First-principles data

Crystal; Space group; Case; Functional; Remark; Result; measured
triclinic AlBr4; P-1, no. 2; H(i) (q = 0), simulation box of 30 atoms; PBE0-1/3; doubtful: differences from other cells or methods may come from unequal k-meshes, smearings or other settings; largest single-site spin moment (m_max) 0.371 Bohr magnetons; -
Li2BaCaP2; P-3m1; -; SCAN+rVV10; doubtful: it includes the strain energy of another functional's geometry; ΔEf -1.2 eV atom⁻¹; -
hexagonal LaZnSi; P6_3/mmc, no. 194; -; HSE06; -; near-Fermi-level density of states (DOS, window half-width ≈ 0.4 eV) 0.482 states/eV per atom; -
orthorhombic MgAl2O4 (magnesium aluminate); Cmcm, no. 63; -; DD-r2SCANH; -; "calculated largest energy gap near the Fermi level 9.208 eV; calculated HOMO-LUMO energy gap ΔEHL 9.208 eV"; -
(100)-oriented tetragonal SrZn2P2 surface; I4/mmm, no. 139; 11.7 Å thick film; PBEsol; -; IP 3.7 eV; SrZn2P2 (P-3m1): ionisation energy = 5 eV (powder, photoelectron yield spectroscopy)
rhombohedral MgIn8Bi6; R-3, no. 148; v(In) (q = 0) (11-fold site), 30-atom cell, μi = μi(pure element); PBEsol; -; energy of formation 0.3 eV; -
(11-20)-oriented rhombohedral Sr2PdZn surface; R3m, no. 160; 8.8 Å thick film; r2SCAN+SOC; -; calculated band-gap energy 0.0 eV; -
orthorhombic Ag4Zn2Al; Cmmm, no. 65; In(Al), substituted fraction x = 1/4; LDA; doubtful: it includes the strain energy of another functional's geometry; substitution energy E_sub 0.4 eV; -
chalcopyrite-type CuPN2; -; Sc(Cu), substituted fraction x = 1/8; LDA; doubtful; "net spin magnetisation per cell 0.126 Bohr magnetons; largest single-site spin moment (m_max) 0.051 Bohr magnetons"; -
hexagonal CaPd4Al6; P-6m2, no. 187; v(Al) (q = 0) (12-fold site), simulation box of 33 atoms; BEEF-vdW; -; near-Fermi-level density of states (DOS, window half-width ≈ 0.4 eV) 0.386 states/eV per atom; -
trigonal ZrTi4S10; P-3m1, no. 164; S(Ti) (q = 0) (site 2 of 2), 45-atom cell, μi = μi(pure element); LDA; doubtful: it includes the strain energy of another functional's geometry; energy of formation 5.0 eV; -
(11-20)-oriented rhombohedral Ga3B2P3Sb2 surface; R3m, no. 160; 7.5 Å thick film; r2SCAN; -; IP 5.1 eV; -
orthorhombic Ba2CuO3; Immm, no. 71; -; TM; -; near-Fermi-level density of states (DOS, window half-width ≈ 0.4 eV) 0.127 states/eV per atom; -
(001)-oriented scheelite-type scandium vanadate surface; I4_1/a, no. 88; 13.2 Å thick film; LDA; -; IP 8.1 eV; -
triclinic Co3AlSi5; P-1, no. 2; Si(Co) (q = 0) (next to 1 Al and 7 Si), simulation box of 36 atoms; PBEsol; -; near-Fermi-level density of states (DOS, window half-width ≈ 0.4 eV) 0.356 states/eV per atom; -
hexagonal Sr5InGa5; P-6m2, no. 187; v(Ga) (q = 0) (4-fold site), 33-atom cell, μi = μi(pure element); PET-OMAD-S (machine-learned potential); -; energy of formation 1.4 eV; -
1T-vanadium disulfide; -; -; revTPSS; -; net magnetization 0.3 μB per atom; -
tetragonal Ce2Pt5RhB2; I4/mmm, no. 139; -; SevenNet-0 (machine-learned potential); -; highest zone-center phonon frequency of the computed cell 480.5 cm^-1; -
Zr3WN6; Cmc21; Mo substituting for W, 1 in 4; r2SCAN+SOC; doubtful: it includes the strain energy of another functional's geometry; substitution energy E_sub 0.4 eV; -
orthorhombic NaLiY2F8; Cmcm, no. 63; O(F) (next to 1 Na and 2 Y), substituted fraction x = 1/16; HSE06; -; "calculated largest energy gap near the Fermi level 4.218 eV; calculated HOMO-LUMO energy gap ΔEHL 3.745 eV; net spin magnetisation per cell 1 Bohr magnetons; largest single-site spin moment (m_max) 0.861 Bohr magnetons"; -
cubic CaMgGa2; Fm-3m, no. 225; Mn(Mg), substituted fraction x = 1/8; SOGGA; doubtful: the moment doesn't fit the electron count, so bands are partly filled on this k-mesh; "net spin magnetisation per cell 3.522 Bohr magnetons; largest single-site spin moment (m_max) 3.564 Bohr magnetons"; -
monoclinic Ga6NP2As3; C2, no. 5; As(P) (q = 0) (site 2 of 2), 36-atom cell, μi = μi(pure element); PBEsol; -; energy of formation 0.3 eV; -
(010)-oriented orthorhombic GaAl2P3 surface; Cmc2_1, no. 36; 10.0 Å thick film; r2SCAN; -; specific surface energy 0.9 J/m2; -
stannite copper cadmium tin sulfide; -; Co(Cu), substituted fraction x = 1/8; N12; doubtful: it includes the strain energy of another functional's geometry; substitution energy E_sub 1.0 eV; -